Calculated properties

When U<sub>2</sub>BiSbTe<sub>2</sub> [No. 11] (2:2 superlattice) is calculated with DFT (PBEsol), the density of states within about 0.4 eV of the Fermi level is 2.202 states/eV per atom, the spin polarisation near the Fermi level is 85.76 % and the largest spin moment on one atom is 2.349 μB.
When MnCoSi [No. 62] is calculated with DFT (PBEsol), the density of states within about 0.4 eV of the Fermi level is 0.735 states/eV per atom, the spin polarisation near the Fermi level is -17.19 % and the largest spin moment on one atom is 2.714 μB. As measured, it has an ordered moment of 2.6 μB (for Mn, 4.2 K, neutron diffraction).
When Si<sub>2</sub>Ge<sub>2</sub>N<sub>4</sub>SO [No. 8] (1:1 superlattice) is calculated with MGGAC, the calculated band gap is 4.44 eV.
We ran r2SCAN meta-GGA on ordered CdSi<sub>0.5</sub>Ge<sub>0.5</sub>N<sub>2</sub> [No. 82] (1:1 superlattice) and found that its volume is 12.5 Å³ per atom.
When Ta<sub>4</sub>W<sub>2</sub>TiAl [No. 123] (1:1 superlattice) is calculated with HSE06 hybrid DFT, the elastic constant C33 is 277.4 GPa, the elastic constant C44 is 79.15 GPa, the Poisson's ratio (Hill average) is 0.321, the longitudinal speed of sound in a polycrystal is 4.644 km/s, the transverse speed of sound in a polycrystal is 2.384 km/s and the elastic Debye temperature is 309.0 K.
We ran RS-DDH on CdSiO3 [Pm-3m] and found that its calculated band gap is 3.20 eV. In the lab, CdSiO3 (P21/c) shows a band gap of 5.1 eV (powder, 10 K, synchrotron UV-VUV luminescence excitation edge).
We ran HSE06 hybrid DFT on MnFeIr<sub>4</sub>Co<sub>2</sub> [No. 47] (2:2 superlattice) (remark: not the ground state) and found that its density of states within about 0.4 eV of the Fermi level is 0.622 states/eV per atom, its spin polarisation near the Fermi level is 18.78 % and its largest spin moment on one atom is 3.613 μB.
We ran HSE06 hybrid DFT on Na<sub>2</sub>ZnFeF<sub>6</sub> [No. 12] (1:1 superlattice) and found that its net moment is 0.40 μB per atom.